Fe₃Ni in Cmmm, orthorhombic was studied in r²SCAN, where its volume equals 11.5 Å³/atom.
Within r²SCAN, Cu₄Pd₁₂Se₃S₄ in I-43m, cubic is found to have a volume of 15.8 Å³/atom.
In the lab, Ag4CdGe2S7 (Cc) shows a volume of 22.37 Å³/atom (diffraction). Within r²SCAN, Ag₄CdGe₂S₇ in Cc, monoclinic is found to have a volume of 22.7 Å³/atom.
Zn₈Ga₂O₁₁ in P-3m1, trigonal was studied in r²SCAN, where its volume equals 10.3 Å³/atom.